Computed values

r2SCAN+rVV10 predicts that ordered RbI1.5Br1.5 (No. 11) has a D_calc of 4.36 g cm⁻³, an E_hull (compound itself excluded from the hull) of 2 meV per atom and a crystal binding energy relative to isolated atoms of 2.36 eV per atom.
r²SCAN gives ZrGa3 (P63/mmc) an atomic volume of 17.5 Å³/atom. Measurements on ZrGa3 (I4/mmm) find a volume of 17.21 Å³/atom (diffraction).
r2SCAN+rVV10 predicts that Ru3Co5P4 (No. 6) has a maximum magnetic moment on an individual atom of 1.49 μ_B, a volume magnetization μ_0M of 0.50 T, a magnitude of the spin polarisation of the Fermi-level density of states of 40 % and a ferromagnetic stabilization energy relative to the lowest competing magnetic order of 17 meV per magnetic atom.
r²SCAN gives MnNaAs (No. 129) a theoretical min. direct gap of 1.31 eV.
r²SCAN gives FeMn2O4 (No. 227) a magnetic moment of 0.57 Bohr magnetons per atom. In the lab, FeMn2O4 (spinel) shows a saturation moment per atom of 0.221 μB.
spin-polarised G₀W₀@HSE06 gives Ni3Cd2O5 (No. 166) (start: HSE06) an onset of empty d states above E_C in HSE06-based G0W0 of 2.96 eV.
r²SCAN gives orthorhombic Cu3AsS4 a shear elastic modulus of 37 GPa and an E of 96 GPa. Experimentally, Cu3AsS4 (phase not stated) has a shear modulus of 47.5 GPa (298 K, ultrasound) and a Young's modulus of 132 GPa (298 K).
HSE06 with spin-orbit coupling gives BiAgTe2 (No. 166) a theoretical bandgap of 0.14 eV. Experimentally, BiAgTe2 (rocksalt (B1), Fm-3m) has a band gap of 0.3 eV.